{"formula": "CsCl-type LiAg", "sg": "Pm-3m", "case": "compare: structure", "xc": "DFT (PBEsol)", "volume calculated with the PBEsol functional [Å³/atom]": 15.02, "PBEsol formation energy [eV per atom]": -0.188, "lab value": "volume 15.90 Å³/atom (diffraction)"}
{"formula": "TiHgK2O4", "sg": "Amm2", "xc": "r2SCAN, of the electrons alone, at long wavelengths", "RI": 2.053, "double refraction": 0.365}
{"formula": "YBr3Cl2O4", "sg": "C2/m", "xc": "r2SCAN+rVV10", "formation energy from the elements [eV per atom]": -0.81}
{"formula": "Mg2RuRh", "sg": "Fm-3m", "case": "wavelength: 633, thickness: 10", "xc": "DFT (PBEsol)", "average 400–700 nm optical absorption per particle volume for a small spherical nanoparticle in water [μm² per μm³]": 28.1, "average 700–1350 nm optical absorption per particle volume for a small spherical nanoparticle in water [μm² per μm³]": 2.6, "mean interband contribution to Im ε between 800 and 2500 nm": 23.8}
{"formula": "SnTiO4", "sg": "Cmm2", "xc": "DFT (r2SCAN)", "D_calc [g/cm3]": 5.65, "energy relative to competing phases [meV/atom]": 24, "crystal binding energy relative to isolated atoms [eV per atom]": 5.79}
{"formula": "SrHg2Tl", "sg": "P4/mmm", "xc": "r2SCAN, from the optical spectrum", "Drude plasma frequency [eV]": 6.33}
{"formula": "elpasolite BiNaCs2Br6", "xc": "r2SCAN+rVV10", "CBM effective mass [mₑ]": 0.47}
{"formula": "ZnBeF4", "sg": "I41/a", "xc": "DFT (r2SCAN)", "incompressibility [GPa]": 82}
{"formula": "PtMg2P", "sg": "P6_3/mmc", "xc": "DFT (PBEsol)", "V/N [Å³/atom]": 16.8}
{"formula": "K3VO4", "sg": "I-42m", "case": "gap: G0W0", "xc": "the Bethe-Salpeter equation (on r2SCAN's bands)", "BSE binding energy of the lowest singlet exciton [eV]": 3.009, "first bright exciton energy above S1 [meV]": 420, "ΔEST [meV]": 265.8}
{"formula": "IrPS", "sg": "P2_13", "xc": "DFT (r2SCAN)", "formation energy from the elements [eV per atom]": -0.87}
{"formula": "MgGeP2", "sg": "I-42d", "xc": "hybrid DFT (HSE06)", "calculated minimum direct band gap [eV]": 2.10, "lab value": "MgGeP2 (sphalerite, F-43m): band gap 2.0 eV"}
{"formula": "KOCN", "sg": "R3m", "xc": "DFT (r2SCAN)", "modulus of rigidity [GPa]": 3.3, "modulus of elasticity in tension [GPa]": 9.3}
{"formula": "Cd2LiBrCl4", "sg": "P-3m1", "xc": "r2SCAN+D4", "formation energy from the elements [eV per atom]": -1.51}
{"formula": "SnPb2Cl6", "sg": "P2_1/c", "xc": "r2SCAN+rVV10", "D_calc [g/cm3]": 5.31, "crystal binding energy relative to isolated atoms [eV per atom]": 3.33}
{"formula": "NbOIBr", "sg": "C2", "xc": "r2SCAN+rVV10", "calculated band-gap energy [eV]": 0.97}